Benchmark for Ta7Fe3B8 (P6/mmm)

Lattice constant c. Calculations give 3.306 Å with PBE. Experiment gives 3.293 Å (hexagonal Nb7Fe3B8 type, powder X-ray diffraction).